At the vdW-DF-C09 level, AgZn2ScSe4 in Pm, monoclinic shows an electron effective mass of 0.32 mₑ.
At the DFT-r2SCAN level, Pb4SSe2Te in Cccm, orthorhombic shows a median photon energy hν for optical transitions of 2.753 eV and a configurational energy (I-4m2 ordering taken as zero) of -9.112 meV/atom.
At the DFT-PBEsol level, FeIr4Cd3 in P4/mmm, tetragonal shows a transverse acoustic velocity vT in polycrystalline form of 1.916 km/s and a Debye temperature from elastic wave velocities of 258.5 K.
At the PBEsol+SOC level, Ti2PtAl3 in R-3m, rhombohedral shows an average volume per atom of 15.4 Å³/atom.
At the DFT-r2SCAN level, TaRh2 in Immm, orthorhombic shows an average volume per atom of 15.1 Å³/atom.
According to SOGGA, Ti2CdBr4 in C2/m, monoclinic has a computed Eg of 0.00 eV.
At the DFT (LDA) level, AgAuGa2S4 in P2221, orthorhombic (remark: doubtful: it includes the strain energy of another functional's geometry) shows a formation energy per atom of -0.56 eV per atom.
As measured, HgO (Pnma) has a = 6.613, b = 5.521, c = 3.522 Å (diffraction, on the paper's own axes). As measured, unstrained HgO (Pnma) has a density of 11.14 g/cm³ (298 K). According to r2SCAN+D3(BJ), orthorhombic mercury oxide ([010] axis strained uniaxially by -0.8%) has a lattice constant a of 6.696 angstrom, a lattice constant b of 5.448 angstrom, a c-axis lattice parameter of 3.541 angstrom, a ρ of 11.14 g/cm^3, a ⟨dNN⟩ of 2.058 angstrom and a smallest first-neighbour distance of oxygen of 2.058 angstrom.
According to DFT-r2SCAN, Pt4Cd3Al in I4/mmm, tetragonal has a formation energy per atom of -0.55 eV per atom.
At the MS-PBEl level, BaSrLi2P2 in P-3m1, trigonal shows a direction-averaged hole mass mh (harmonic mean) of 0.356 mₑ.
At the DFT-PBEsol level, TiSnO4 in P212121, orthorhombic shows a ρ of 5.437 g/cm^3, a ⟨dNN⟩ of 1.947 angstrom, a lattice constant a of 5.327 angstrom, a lattice constant b of 5.584 angstrom, a c-axis lattice parameter of 9.470 angstrom and an average distance from the Sn site to its 6 nearest neighbors of 2.056 angstrom.
At the vdW-DF-C09 level, FeN3O3Br in P63mc (remark: doubtful) shows a direction-averaged hole mass mh (harmonic mean) of 5.115 mₑ.
According to MACE-MPA-0 (machine-learned potential), CoZn2Ge in P63/mmc, hexagonal has an average volume per atom of 14.1 Å³/atom.
According to DFT-PBEsol, CaLaPd2Pb2 in P-3m1 (remark: without LO-TO splitting) has a highest optical phonon frequency at Γ of 194 cm⁻¹.
According to DFT-HSE06, NaLi3PtO4 in P1, triclinic (Cm-type order, 54% pairs of dissimilar atoms) (remark: doubtful: a missing or small moment may come from starting with too little spin, or none) has a computed Eg of 0.68 eV.
According to DFT-PBEsol, Co3Pt4Cu in P4/mmm, tetragonal has an incompressibility of 243 GPa.
According to DFT-r2SCAN, Ca3Al3Si2TaO14 in P321, trigonal (remark: doubtful) has an electron effective mass of 2.29 mₑ.
At the DFT-PBEsol level, USb2O6 in P-3m1, trigonal shows a formation energy per atom of -1.98 eV per atom.
According to rev-vdW-DF2, Pt5SSe8Te in P3m1, trigonal has an average volume per atom of 20.6 Å³/atom.
According to rev-vdW-DF2, tungsten(VI) oxytetrabromide in I4, tetragonal (biaxial ε∥ = -1.5%, (001) plane) has an electron effective mass of 0.80 mₑ.
According to DFT-PBEsol, NaBaZnBi in F-43m, cubic has an electron effective mass of 0.17 mₑ.
At the PET-MAD-S 1.6 (machine-learned potential) level, Sn3Ge12Si in R3m, rhombohedral shows an average volume per atom of 25.1 Å³/atom.
According to AM05, beta-mercuric sulfide in F-43m, cubic has an energy relative to the R3m phase of -0.57 meV/atom.
At the DFT-HSE06 level, BaCr2O5 in Pmmn, orthorhombic shows a computed Eg of 2.79 eV.